DFT results

hafnium palladium silicide HfPdSi (No. 189) by PET-OMat-S (machine-learned potential) => average volume per atom 16 Å3/atom; vs expt.: HfPdSi (Pnma): volume 16.05 Å³/atom (diffraction)
stannite-type Cu₂GeSe₄Zn, Mn-on-Ge substitution (Mn_Ge), 1-in-4 replacement by r2SCANh (remark: doubtful: the run may have ended in a false, metastable or unconverged electronic or spin state) => calculated maximum gap around the Fermi energy 0.211 eV, calculated HOMO-LUMO energy gap ΔEHL 0.000 eV; vs expt.: undoped Cu2GeSe4Zn (I-4): band gap 1.38 eV (powder, diffuse reflectance)
delafossite CuO₂Sc (No. 166), Mn-on-Sc substitution (Mn_Sc), 1-in-13 replacement by r2SCAN => lattice constant a 3.202 Å, c lattice constant 17.04 Å, ⟨d⟩ from the doped site to its 6 NNs 2.064 Å, relative variation of the volume per atom -0.793 %
titanium tungsten oxide Ti₆WO₁₂ (No. 148), (10-11) slab, slab thickness = 11.3 Å by PBEsol => net spin moment 0.1 Bohr magnetons per atom
zirconium niobium silicide ZrNbSi₄ (No. 22) by optB88-vdW => calculated E_gap 0.0 eV
mullite-type Al₄Bi₂O₉, Zr-on-Bi substitution (Zr_Bi), 1-in-4 replacement by SOGGA => total magnetic moment per cell 0.912 μ_B, largest local magnetic moment (spin contribution) 0.301 μ_B
(1 0 0) intermetallic Au₈In surface (No. 12), slab thickness = 8.6 Å by LDA (remark: doubtful: it includes the strain energy of another functional's geometry) => surface formation energy 1.7 J m-2
intermetallic Fe₃Pt (No. 139) by PBEsol => bulk modulus B 179 GPa
(1 0 1) intermetallic TaSn₂ surface (No. 140), slab thickness = 6.5 Å by PBEsol (remark: doubtful: the cells may differ in a second way, such as a distortion that only some of them made, so their differences needn't come from the stated change) => density of states within about 0.2 eV of the Fermi energy 0.703 states/eV per atom
copper nickel telluride Cu₃NiTe₄ (No. 215), Br-on-Te substitution (Br_Te), 1-in-16 replacement by PET-MAD-S 1.6 (machine-learned potential) => substitution energy E_sub -0.5 eV
(0 1 0) intermetallic IrIn₃ surface (No. 63), slab thickness = 9.6 Å by HSE06 (remark: doubtful: it includes the strain energy of another functional's geometry) => surface formation energy 0.9 J m-2
intermetallic Ru₃CuAl₂ (No. 164) by PBEsol => bulk modulus B 227 GPa